CHf2N2Nb in I4mm was studied in vdW-DF3-opt1, where its average DOS within approximately ±0.2 eV of the Fermi level equals 0.301 states/eV per atom.

Al4CoRh3 in P4/mmm was studied in MS1, where its average DOS within approximately ±0.4 eV of the Fermi level equals 0.243 states/eV per atom, its DOS spin polarization near EF equals 26.73 % and its maximum spin magnetic moment on a single atom equals 0.737 μB.

Sc5Te4 in I4/m was studied in GGA-PBEsol, where its average DOS within approximately ±0.4 eV of the Fermi level equals 1.048 states/eV per atom.

Within HSE, Ag2Cl6Zr (0001) in R-3 (d_slab = 17.5 Å) is found to have a calculated smallest direct gap of 3.993 eV.

Experiment gives undoped PbHfO3 (perovskite, Pbam) a band gap of 3.4 eV (optical measurement). Oxygen-site fluorine (next to 3 Hf) in lead hafnate in P-1 (site fraction 1/18) was studied in HSE, where its calculated largest eigenvalue gap in the neighborhood of the Fermi level equals 3.151 eV and its calculated HOMO-LUMO energy gap ΔEHL equals 0.000 eV.

A neutral vanadium vacancy (8-fold site) in Au2V3 in I4/mmm (calculated in a cell of 25 atoms) was studied in MS0, where its average DOS within approximately ±0.4 eV of the Fermi level equals 0.813 states/eV per atom.

Within HSE, Ti3CrN4 in Cmmm (remark: doubtful) is found to have a maximum spin magnetic moment on a single atom of 2.620 μB.

Within GGA-PBEsol, IrMn2N in P-6m2 is found to have a bulk elastic modulus of 366 GPa.

D022 Pd3Ta was studied in r²SCAN, where its average DOS within approximately ±0.4 eV of the Fermi level equals 0.370 states/eV per atom.

A nanosheet of Ga2Mg2S5 in P-3m1 (2 monolayers) was studied in HISS, where its ionization potential equals 6.5 eV.

Au4Ti in C2/m was studied in r²SCAN, where its lattice parameter a equals 9.220 Å, its b-axis lattice constant equals 3.985 Å and its c-axis length equals 6.521 Å.

Li2RaS4Si (100) in I-42m (d_slab = 6.6 Å) was studied in HSE, where its ionization potential equals 6.5 eV.